Simulation summary

At the HSE06 level, barium beryllium germanide (Ba$_4$Be$_4$Ge$_{19}$) in I-43m shows a theoretical band gap of 0.8 eV.
At the HSE06 level, Li$_4$Sr$_2$SbTe$_2$Br in P3m1 shows a theoretical band gap of 1.0 eV.
At the an optimally tuned hybrid with spin-orbit coupling level, enargite-type Cu$_3$PS$_4$ shows a theoretical band gap of 2.4 eV.
According to HSE06, sodium aluminum selenide (NaAlSe$_2$) in I4/mcm has a theoretical band gap of 3.2 eV.
At the GW (G₀W₀@r2SCAN) level, beryllium molybdenum nitride (Be$_4$MoN$_4$) in P6$_3$mc (start: r²SCAN) shows a theoretical band gap of 2.3 eV.
At the DD-r2SCANH with spin-orbit coupling level, Zr(TeO$_3$)$_2$ in P2$_1$ shows a theoretical band gap of 6.2 eV.
According to HSE06, LiMg2Zn3Be3ScSe10 in Pm has a theoretical band gap of 2.5 eV.
According to r2SCAN+U+rVV10, copper niobium oxide (CuNbO$_3$) in C2/m has a theoretical band gap of 1.7 eV. In experiments on it, the band gap is 1.89 eV (powder, diffuse reflectance).
At the HSEsol level, zinc beryllium selenide (ZnBeSe$_2$) in Pmc2$_1$ shows a theoretical band gap of 3.3 eV.
At the r2SCANh level, Ag$_{23}$InS$_8$Br$_8$ in C2 shows a theoretical band gap of 1.6 eV.
According to HSE06, K2AgBi in Cmcm has a theoretical band gap of 1.4 eV.
According to HSE06, lanthanum phosphide (LaP$_5$) in P2$_1$/m has a theoretical band gap of 0.6 eV.